Computed values

Q: What does HSE06 give for Ba2B4Se13 in P21/c?
A: The formation energy per atom is -0.66 eV per atom.

Task: estimate the r²SCAN result for the (110) surface of LiCu15InB15S32 in P1.
Answer: surface energy 0.33 J/m²

Task: estimate the HSE06 result for Hf₂CaSiO₇ in No. 63.
Answer: calculated direct band gap 6.12 eV and calculated E_g (with SOC) 5.97 eV

Q: What does r2SCAN+U give for a (102̄) slab of CrMn₂SbO₆ in No. 14?
A: The surface energy is 1.32 J/m².

Q: What does r²SCAN give for Ta₂SrO₆ in No. 83?
A: The mass per unit volume is 7.45 g/cm³, the E_hull (compound itself excluded from the hull) is 50 meV atom⁻¹ and the cohesive energy E_c is 7.11 eV per atom.

Task: estimate the r2SCAN+U result for Ni₂MgO₄ in No. 66.
Answer: G-modulus 93 GPa and modulus of elasticity in tension 231 GPa

Q: What does the study of adsorption in HSE06 (starting from r2SCAN's structures) give for a (100) slab of alpha-Tb₂S₃?
A: The energy of adsorption of CO from the Heyd–Scuseria–Ernzerhof (HSE06) functional is -0.36 eV.

Q: What does r²SCAN give for the (11-21) surface of SrCu2Al3 in P6/mmm?
A: The surface energy is 1.19 J/m².

Q: What does r2SCAN+rVV10 give for a (101̄) slab of Ta₂Y₅O₁₂ in No. 12?
A: The surface energy is 1.44 J/m².

Q: What does r²SCAN give for In₂Cu₃Pd in No. 164?
A: The magnetic moment per atom is 0.00 Bohr magnetons per atom.

Q: What does r2SCAN+U give for a neutral missing O atom (V_O) in SnFe₆K₆Si₁₇O₄₈ in No. 1?
A: The vacancy-induced change in total magnetic moment is 0.00 Bohr magnetons.

Q: What does r²SCAN give for LiHoO2 in P21/c?
A: The mass per unit volume is 6.67 g/cm³ and the E_hull (compound itself excluded from the hull) is 13 meV atom⁻¹.

Q: What does r²SCAN give for a (201̄) slab of Hf₄CaO₉ in No. 2?
A: The surface energy is 1.10 J/m².

Task: estimate the r2SCAN+rVV10 result for PdAc₆I₁₀ in No. 2.
Answer: V/N 45.7 Å³ per atom

Q: What does HSE06 give for delafossite AgScO2 in R-3m?
A: The calculated direct band gap is 4.16 eV and the calculated E_g (with SOC) is 3.50 eV.
In experiments on it, the optical gap is 3.8 eV (powder, diffuse reflectance).

Task: estimate the HSE06 result for NiPt2P6 in Pbca.
Answer: calculated E_gap 0.38 eV